Simulation summary

Crystal, Space group, System, Functional, Remark, Result, measured
Ba2V2Ni2As3P, C2, -, PBEsol, -, density of states within about 0.4 eV of the Fermi energy 0.560 states/eV per atom; spin polarisation of the electronic states near the Fermi level 36.86 %; largest atomic spin magnetic moment 1.061 μB; energy relative to the composition-weighted average of BaVNiP2 and BaVNiAs2 in their I-4m2 forms 1.247 meV/atom, -
Zr4AlAs, P4/mcc, "(101) surface, 6.3 Å film", PET-OMAD-S (machine-learned potential), -, specific surface energy 1.7 J/m², -
Sc3Rh2PdGa3, P-62m, -, PBEsol, without LO-TO splitting, top zone-centre optical mode 242 cm⁻¹, -
K4HClBr2, P2/m, "S on the Cl site, substituted fraction x = 1/4", rMS-RPBEl, -, computed largest E_g near the Fermi energy 4.287 eV; computed gap between the highest occupied and lowest unoccupied levels 0.331 eV, -
Nb6CN5, P-6m2, "O on the N site (site 2 of 3), substituted fraction x = 1/20", HSEsol, -, density of states within about 0.4 eV of the Fermi energy 0.159 states/eV per atom, -
RbK2NbO4, I-42m, "(100) surface, 8.9 Å film", HISS, -, ionization potential 6.8 eV, -
Ge2PtSe2Te2, -, "Ga on the Ge site in a sheet, substituted fraction x = 1/10", N12-SX, doubtful, CBM depth below vacuum 5.5 eV, -
NbW2Mo8, C2/m, -, PET-OMat-S (machine-learned potential), -, lowest zone-centre optic mode frequency (negative when imaginary) 138.7 cm⁻¹, -
(001)-oriented Ni2GeSi surface, P21/m, film thickness 17.0 Å, LDA, -, density of states within about 0.2 eV of the Fermi energy 0.353 states/eV per atom, -
(100)-oriented Rb4IrO4 surface, I4/m, film thickness 4.1 Å, PBEsol, not the ground state, net spin moment 0.3 μB/atom, -
(10-11)-oriented La4Ga2Al surface, R-3m, film thickness 13.3 Å, WC, doubtful: it includes the strain energy of another functional's geometry, specific surface energy 0.9 J/m², -
Sc5Sn3, P63/mcm, "Ge on the Sn site, substituted fraction x = 1/12", r2SCAN, -, a 8.385 Å; c-axis lattice parameter 6.081 Å; average distance from the dopant site to its 11 nearest neighbors 3.085 Å; relative variation of the volume per atom -1.150 %, -
(110)-oriented Mg2Sc2MnS6 surface, C2/m, film thickness 10.4 Å, r2SCAN, -, largest atomic spin magnetic moment 4.404 μB, -
MgYPt4Al2, -, "thin (11-20)-oriented layer, thickness ≈ 9 Å, indices referred to the ordered cell, Cd substituted for the outermost Mg", PBEsol, -, average nearest-neighbor distance 2.588 Å; vertical distance between the top and bottom atoms 8.092 Å; distance from a substituted site to the nearest host atom in the film 2.678 Å, -
(001)-oriented SrMg2Ag surface, Cmcm, film thickness 16.9 Å, PET-OMAD-S (machine-learned potential), -, specific surface energy 0.7 J/m², -
TaPt, Pmma, "(001) surface, 14.9 Å film", r2SCAN, -, E_vac − E_F 4.0 eV, -
Ba8Pt3S, R-3m, -, PET-OMAD-S (machine-learned potential), -, incompressibility 21 GPa, -
(100)-oriented Sc6Zr2O surface, C2/m, film thickness 17.4 Å, HSE06, doubtful: it includes the strain energy of another functional's geometry, specific surface energy 1.4 J/m², -
(001)-oriented TiNb surface, P4/nmm, film thickness 19.3 Å, LDA, -, E_vac − E_F 3.6 eV, -
Zr5TaC2N4, P-6m2, "neutral missing N atom (6-fold site), 48 atoms/cell", r2SCAN, -, mean radial shift ⟨Δr⟩ of the defect's first neighbours (negative if inward) 0.052 Å; maximum atomic displacement in the host lattice 0.086 Å, -
Ge3Si11, Cm, "Mg substituting for Si (site 4 of 11), 9.09% Mg", PBEsol, -, computed gap between the highest occupied and lowest unoccupied levels 0.000 eV, -
KV3Sb5, P6/mmm, -, r2SCAN, -, density of states within about 0.4 eV of the Fermi energy 0.566 states/eV per atom, -
wurtzite-stannite MgCu2SiS4, -, -, PBEsol, -, computed energy band gap 1.8 eV, "band gap = 3.2 eV (powder, UV/Vis/NIR diffuse reflectance)"
TaNb2W6Al3, Immm, -, HSE06, doubtful: it relaxed to a cell whose proportions differ from the given one's by over 8%, density of states within about 0.4 eV of the Fermi energy 0.532 states/eV per atom; energy relative to the composition-weighted average of TaW2Al and NbW2Al in their Fm-3m forms -5.338 meV/atom, -
strontium metaantimonate (SrSb2O6), C2/m, -, MS2, -, V/N 15 Å3/atom, "SrSb2O6 (P-31m): volume = 14.35 Å³/atom (294 K, diffraction)"
Rb2PdO2, Cmc21, "(010) surface, 5.6 Å film", WC, doubtful, computed energy band gap 1.2 eV, -
α-germanium selenide, Pnma, -, GW (G0W0 from r2SCAN), -, computed largest E_g near the Fermi energy 1.244 eV; computed gap between the highest occupied and lowest unoccupied levels 1.244 eV, "band gap = 1.1 eV (orthorhombic, indirect)"
(110)-oriented W2MoCo3 surface, Pmm2, film thickness 8.5 Å, r2SCAN, -, average nearest-neighbor distance 2.456 Å; geometric slab thickness excluding atomic radii 6.456 Å; shortest interatomic distance 2.409 Å, -
Cu2Al, P-3m1, -, HSE06, -, computed energy band gap 0.0 eV, -
HfSnPtSe6, -, "neutral Se-on-Pt antisite in a sheet, 36-atom cell", PBEsol, -, ionization potential 5.8 eV, -
Mg3Pd2Ag3, P-62m, "Mn on the Mg site, substituted fraction x = 1/9", r2SCAN, -, density of states within about 0.4 eV of the Fermi energy 0.321 states/eV per atom; spin polarisation of the electronic states near the Fermi level -3.53 %; total spin magnetic moment of the cell 4.494 μB; largest atomic spin magnetic moment 4.322 μB, -
InSiTe3, -, "P on the Si site in a sheet, substituted fraction x = 1/6", r2SCAN, -, E_vac − E_F 4.4 eV, -